Calculated properties

| Crystal | Symmetry | Case | Functional | Result | measured |
|---|---|---|---|---|---|
| SiC (silicon carbide) | P-6m2 | (0001)-plane biaxial strain: +3.6% | r²SCAN+rVV10 | computed direct gap Eg,dir 1.871 eV | unstrained SiC (cubic, F-43m): smallest direct gap = 6.0 eV (300 K) |
| B1 hafnium carbide | - | -1% [001] uniaxial strain | PBE+SOC | average DOS within approximately ±0.2 eV of the Fermi level 0.132 states/eV per atom | - |
| ScAlO3 (scandium aluminate) | Imma | - | MACE-MPA-0 (machine-learned potential) | formation energy -3.3 eV per atom | - |
| C1 Ge2 | P3m1 | - | PBEsol | mass density 5.851 g/cc; average nearest-neighbor distance 2.099 angstrom; cell parameter a 3.226 angstrom; cell parameter along the c axis 19.81 angstrom; average distance from the Ge site to its first coordination shell 2.224 angstrom | - |
| Bi2Te3 (bismuth telluride) | R-3m | - | PBE+D3 | formation energy -0.2 eV per atom | formation enthalpy = -77.4 kJ/mol, or -0.16 eV/atom (298 K) |
| Fe2 Ni1 Ru1 | P4/mmm | at a pressure of 15 GPa | LDA | net spin moment 1.1 μ_B/atom | - |
| O6 Pb2 Sn1 Ti1 | P4mm | (001)-plane biaxial strain: -3% | PBEsol | strain energy 12.60 meV per atom; mean in-plane stress σ∥ (positive = tensile) -2.786 GPa | - |
| As5 Ga5 In1 Sb1 | P3m1 | - | MACE-MPA-0 (machine-learned potential) | compression modulus 53 GPa | - |
| Al9 Ti2 W1 | P4/mmm | -2.4% [001] uniaxial strain | PBEsol | mean atomic volume 15 Å3/atom | - |
| hexagonal WSi2 | P6222 | +2.4% biaxial strain in the (0001) plane | SevenNet-l3i5 (machine-learned potential) | mean atomic volume 14 Å3/atom | unstrained WSi2 (I4/mmm): volume = 13.48 Å³/atom (diffraction) |
| ordered Si1.5Sn0.25Ge0.25C | P1 | (001)-plane biaxial strain: +1% | r2SCAN | longest Sn–neighbour distance in the first coordination sphere 2.528 angstrom; out-of-plane strain ε⊥ for the (001) orientation -0.625 % | - |
| ordered In0.5Ga0.5Se0.5Te0.5 | P3m1 | - | r2SCAN | average DOS within approximately ±0.2 eV of the Fermi level 0.279 states/eV per atom; mean magnitude of the group velocity on the Fermi surface 6.757 10⁵ m/s | - |
| ordered Mg0.25Cd0.375Zn0.375O | P3m1 | - | revTPSS | computed band gap Eg 0.3 eV | - |
| C3 Ge1 O8 | C2 | (001)-plane biaxial strain: +1.5% | LDA | effective mass of electrons 0.90 m₀ | - |
| ordered Sn0.25Ge0.75 | P-3m1 | - | LDA | minimum optical phonon frequency ω_min at the Γ point (imaginary modes negative) 40.29 1/cm | - |
| AuGaO2 | R-3m | - | PBEsol | mean atomic volume 12 Å3/atom | - |